With MACE-MPA-0 (machine-learned potential), we obtain for Sr2PdPtAg2Ge4 in C222 an energy of formation of -0.5 eV per atom.

Calculations on 2H-NbS2 in P63/mmc (+2% uniaxial strain along [11-20]) with rVV10 yield a lowest optical phonon at the zone centre (negative if imaginary) of 32.41 cm⁻¹.

Calculations on CdPt5Sb in P4/mmm with DFT-PBEsol yield an elastic constant C33 of 262.8 GPa, an elastic constant C44 of 76.14 GPa, a Poisson's ratio (Hill average) of 0.355, a longitudinal speed of sound in a polycrystal of 4.135 km/s, a transverse speed of sound in a polycrystal of 1.961 km/s and an elastic Debye temperature of 254.8 K.

With RPA@r2SCAN, we obtain for Nb2Mo2CN3 in P3m1 an energy of formation of -0.6 eV per atom.

Calculations on HfVCS in P-6m2 with DFT-PBEsol yield a bulk modulus of 199 GPa.

With DFT-PBEsol, we obtain for YbMn2Sb2 in P-3m1 (remark: not the ground state; without LO-TO splitting) a top optical phonon of 249 cm⁻¹.

With DFT-r2SCAN, we obtain for NaInTiF6 in P312 a lowest optical phonon at the zone centre (negative if imaginary) of 43.87 cm⁻¹, a mean electronic relative permittivity of 2.648 and a long-wavelength refractive index (mean over directions) of 1.627.

With DFT-r2SCAN, we obtain for In3AlNP3 in Cm (+5.4% shear deformation between [001] and [010]) (remark: without LO-TO splitting) a top optical phonon of 498 cm⁻¹.

Calculations on WNbAs2P2 in Cm with DFT-PBEsol yield an energy of formation of -0.5 eV per atom.

With DFT-PBEsol, we obtain for HfTiMoZn in P4mm a density of states within about 0.2 eV of the Fermi level of 0.886 states/eV per atom, a mean Fermi velocity of 3.443 10⁵ m/s, a shear modulus (Hill average) of 46.19 GPa, a Young's modulus (Hill average) of 124.7 GPa, an elastic constant C11 of 220.2 GPa and an elastic constant C12 of 117.5 GPa.

Calculations on γ-TiAl in P4/mmm with MS1 yield an energy of formation of -0.4 eV per atom. Measurements on it find a formation enthalpy of -72.7 kJ/mol.

With DFT-HSE06, we obtain for InAl2P2N in Imm2 a calculated band gap of 1.8 eV.